DFT results

Formula  Symmetry  lab value  Method  Cell volume per atom [Å³/atom]
C5H11O6P  P-1  volume = 9.09 Å³/atom (100 K, diffraction)  r2SCAN+rVV10  9
Fr$_{2}$NaPuI$_{6}$  Fm-3m  -  r2SCAN+rVV10  46
Pd4Ag  Immm  -  r2SCAN  15
Au$_{8}$Al$_{2}$Si  Immm  -  r2SCAN  17
FrRb$_{2}$Br$_{3}$  P-3m1  -  r2SCAN+rVV10  43
Bi$_{2}$AuSe$_{2}$  P2$_{1}$/m  -  r2SCAN+rVV10  28
Ba$_{6}$Bi$_{2}$SbP  P2$_{1}$/c  -  r2SCAN+rVV10  46
BaCaSn$_{2}$O$_{6}$  Pmn2$_{1}$  -  r2SCAN  13